DFT results

Task: estimate the rev-vdW-DF2 result for vanadium(IV) oxybromide [Immm] (spins ferromagnetic).
Answer: volume 20.8 Å³ per atom

Task: estimate the r2SCAN result for CuAl2-type dimolybdenum boride (+1.5% biaxial strain in the (100) plane).
Answer: volume 12.4 Å³ per atom
Experiment gives unstrained Mo2B (I4/mcm) a volume of 12.15 Å³/atom (diffraction).

Q: What does PET-OMat-S (machine-learned potential) give for LiCd$_{2}$InSe$_{4}$ [I$\bar{4}$2m]?
A: The volume is 28.5 Å³ per atom.

Task: estimate the LAK result for Ta$_{2}$CuCS$_{2}$ [P3m1].
Answer: volume 15.1 Å³ per atom